Computed values

ordered Zn₀.₂₅Mg₀.₇₅S (P4̄3m, #215) was studied in HSE06 hybrid DFT, where its volume equals 25.2 Å³/atom.
MgZnO2 (C2/m) (-1.5% biaxial strain in the (001) plane) was studied in PET-MAD-S 1.6 (machine-learned potential), where its volume equals 9.3 Å³/atom.
Within HSE12s, L12 Pt₃Sn (-1% uniaxial strain along [111]) is found to have a volume of 16.0 Å³/atom. Measurements on unstrained Pt3Sn (Pm-3m) find a volume of 16.00 Å³/atom (diffraction).
Ba₂RhPdSn₄ (Amm2, #38) (-3% biaxial strain in the (100) plane) was studied in DFT (PBEsol), where its volume equals 25.6 Å³/atom.
Within rev-vdW-DF2, N (C2/m) (remark: doubtful: two programs disagree under rev-vdW-DF2) is found to have a volume of 20.7 Å³/atom.
Fe₂Cu₃Ge (P6₃/mmc, #194) was studied in r2SCAN meta-GGA, where its volume equals 12.5 Å³/atom.
Within GFN1-xTB (tight binding), MoSi₃C₄ (Amm2, #38) (at 6 GPa) is found to have a volume of 11.6 Å³/atom.
Within r2SCAN+D4, C₂₂H₁₂S₂ (P2₁, #4) (at 2 GPa) is found to have a volume of 9.2 Å³/atom. Experiment gives C22H12S2 (P21) at ambient pressure a volume of 10.66 Å³/atom (293 K, diffraction).
Within PBEsol+D3, C₂H₄As₄ (Cc, #9) is found to have a volume of 14.9 Å³/atom.
Within SCAN, Hg2Zn2S3Te (Cm) is found to have a volume of 24.4 Å³/atom.
Within MEAM (force field), CrMn₃ (Pm3̄m, #221) is found to have a volume of 12.4 Å³/atom.
Bi6In2N (Fm-3m) was studied in MACE-MPA-0 (machine-learned potential), where its volume equals 28.4 Å³/atom.
BaIrAlO₆ (P3̄1c, #163) was studied in SevenNet-l3i5 (machine-learned potential), where its volume equals 14.7 Å³/atom.
NbCo₄Ti₅ (P4/mmm, #123) (at 6 GPa) was studied in DFT (PBEsol), where its volume equals 13.0 Å³/atom.
Ba₂Mg₂Sb₃ (C2/m, #12) was studied in DFT (PBEsol), where its volume equals 33.3 Å³/atom.
Within DFT (PBEsol), ordered CuI₀.₇₅Cl₀.₂₅ (P4̄3m, #215) (-1.5% biaxial strain in the (001) plane) is found to have a volume of 24.0 Å³/atom.
α-cristobalite SiO2 (P41212) was studied in BKS (force field), where its volume equals 13.2 Å³/atom. Experiment gives it a volume of 14.35 Å³/atom (diffraction).
hexagonal-diamond germanium was studied in DFT (PBEsol), where its volume equals 22.8 Å³/atom. Measurements on Ge (Fd-3m) find a volume of 22.64 Å³/atom (298 K, diffraction).
Within r2SCAN meta-GGA, Ag₂CoAl₃ (P4/mmm, #123) is found to have a volume of 14.5 Å³/atom.
Sr₂As₂O₂Se₃ (C2/m, #12) was studied in HSE06 hybrid DFT, where its volume equals 22.3 Å³/atom.
hcp Cu (P63/mmc) (+4.5% biaxial strain in the (0001) plane) was studied in GFN1-xTB (tight binding), where its volume equals 14.6 Å³/atom. In experiments on unstrained Cu (Fm-3m), the volume is 11.81 Å³/atom (diffraction).
C14H20AgF12N2O2 (P2/c) was studied in LDA+U, where its volume equals 8.6 Å³/atom.
Within DFT (PBEsol), PbSi₂Ge₃ (F222, #22) is found to have a volume of 24.3 Å³/atom.
RuPtNi₃Al₅ (P4mm, #99) was studied in PET-OMat-S (machine-learned potential), where its volume equals 12.9 Å³/atom.
Pb₅HgSeTe₅ (P3m1, #156) was studied in HSE06 hybrid DFT, where its volume equals 33.1 Å³/atom.
Within r2SCAN meta-GGA, ZnHg₂SSe₂ (P3m1, #156) (at 6 GPa) is found to have a volume of 19.8 Å³/atom.
TiGeO₄ (I4̄m2, #119) was studied in DFT (PBEsol), where its volume equals 11.1 Å³/atom.
Within PET-OMat-S (machine-learned potential), FeCoPd₆ (P4/mmm, #123) (-1.5% biaxial strain in the (001) plane) is found to have a volume of 14.4 Å³/atom.
Within r2SCAN meta-GGA, SrLaRu₂Ge₂ (P4mm, #99) is found to have a volume of 22.7 Å³/atom.
MgTi₄Ag₂Zn (R3̄m, #166) was studied in r2SCAN+D3(BJ), where its volume equals 16.9 Å³/atom.
BaCu₂Bi₄ (Cmmm, #65) (+1.6% biaxial strain in the (010) plane) was studied in rev-vdW-DF2, where its volume equals 28.6 Å³/atom.
Within DFT (PBEsol), CsRb2ReO4 (I-4) (-3.6% uniaxial strain along [110]) is found to have a volume of 21.7 Å³/atom.